{"formula": "YScInN3", "sg": "I4mm", "case": "(110) face, 9.3 Å film", "xc": "LDA", "valence band maximum below the vacuum level [eV]": 4.07}
{"formula": "PtPdSn8", "sg": "C222", "case": "(100) face, 6.5 Å film", "xc": "PBE", "electronic DOS in a window of about ±0.2 eV centered on the Fermi energy [states/eV per atom]": 0.339}
{"formula": "Al4SbPAs2", "sg": "Pm", "xc": "WC", "remark": "doubtful: it includes the strain energy of another functional's geometry", "excess enthalpy over a mechanical mixture of Pmc21 Al2PAs and Pmc21 Al2SbAs [meV per atom]": 26.26}
{"formula": "Ba2TiSnO6", "sg": "Pmm2", "case": "Cl atom occupying an O lattice site (Cl_O) (site 5 of 5), 1 in 24", "xc": "PBE", "lattice parameter a [angstrom]": 4.123, "b [angstrom]": 8.191, "cell parameter along the c axis [angstrom]": 4.296, "mean separation between the doped site and its nearest neighbour (NN) [angstrom]": 2.426, "ΔV_atom/V_atom [%]": 4.059}
{"formula": "Sn3Si2CGe4", "sg": "Imm2", "case": "(100) face, 4.0 Å film", "xc": "PBEsol", "γ_surf [J/m^2]": 0.62}
{"formula": "In3GaSe2S2", "sg": "P3m1", "case": "As atom occupying a Se lattice site (As_Se) (site 1 of 2), 1 in 8", "xc": "PET-MAD-S 1.6+D3(BJ) (machine-learned potential)", "substitution energy [eV]": 1.64}
{"formula": "rhombohedral tungsten disulfide", "case": "free-standing 2D crystal, 3 layers", "xc": "LDA (VWN)", "theoretical direct band gap [eV]": 1.739, "measured": "bulk WS2 (3R, R3m): smallest direct gap 2.06 eV (77 K, A exciton transition energy, exciton binding not added)"}
{"formula": "Zr2AlN3", "sg": "I4/mmm", "xc": "PBE", "remark": "doubtful: it includes the strain energy of another functional's geometry", "formation energy [eV per atom]": -1.41}
{"formula": "PtPdZn2", "sg": "Cmcm", "case": "(001) face, 6.1 Å film", "xc": "PBEsol", "remark": "doubtful", "electronic DOS in a window of about ±0.2 eV centered on the Fermi energy [states/eV per atom]": 0.362}
{"formula": "cubic SrF2", "sg": "Fm-3m", "case": "(111) surface, 16.6 Å film", "xc": "PBEsol+D3(BJ)", "electron affinity (EA) [eV]": 0.61}
{"formula": "In5GaSb3As3", "sg": "Cm", "xc": "r2SCANh", "theoretical Eg [eV]": 0.36}
{"formula": "HgMg3Zn2S4Se2", "sg": "Cm", "xc": "PET-OMAD-S (machine-learned potential)", "polycrystalline shear modulus in the Voigt-Reuss-Hill approximation [GPa]": 12.13, "aggregate Young's modulus Y (VRH) [GPa]": 34.03, "maximum phonon frequency at Γ (simulation cell) [cm⁻¹]": 355.3, "excess enthalpy over a mechanical mixture of Cm HgZn5S4Se2 and Cm HgMg5S4Se2 [meV per atom]": 10.96, "νH": 0.402, "vL (polycrystal) [km s⁻¹]": 4.216}
{"formula": "TaW2", "sg": "P-3m1", "xc": "PBEsol", "remark": "doubtful: it includes the strain energy of another functional's geometry", "formation energy [eV per atom]": -0.08}
{"formula": "Sc4AlN5", "sg": "R-3m", "case": "C substituting for N (site 3 of 3), 1 in 20", "xc": "SevenNet-0+D3(BJ) (machine-learned potential)", "substitution energy [eV]": 3.84}
{"formula": "t-hafnium oxide", "case": "(100) face, 9.0 Å film", "xc": "PBE", "average distance from each atom to its closest neighbor [angstrom]": 2.056, "height difference between the highest and lowest nuclei in the film [angstrom]": 7.332, "minimum nearest-neighbour distance [angstrom]": 2.002}
{"formula": "MgZnO2", "sg": "R3m", "case": "(11-20) surface, 9.7 Å film", "xc": "PBE0@PBE", "theoretical Eg [eV]": 4.40, "measured": "MgZnO2 (alloy, P63mc): band gap 4.5 eV (film)"}